Calculated properties

We ran DFT-LDA on A7 P [R-3m] (-1% uniaxial strain along [1-100]) and found that its computed band gap is 0.00 eV. As measured, unstrained P (black phosphorus (orthorhombic), Cmce) has a band gap of 0.33 eV (4.4 K, scanning tunneling spectroscopy).

When MgLa3Ru [Pm-3m] (+1% biaxial strain in the (001) plane, other dimensions held) is calculated with PET-MAD-S 1.6 (machine-learned potential), the energy relative to the unstrained cell is 1.914 meV/atom and the mean in-plane stress, positive in tension is 0.886 GPa.

We ran DFT (PBEsol) on CoAg2Cu2 [I4/mmm] (+2% biaxial strain in the (001) plane, other dimensions held) and found that its magnetic moment is 0.30 μB/atom.

We ran GFN1-xTB (tight binding) on orthorhombic InAl3P2As2 [Cmm2] and found that its volume is 22.6 Å³/atom.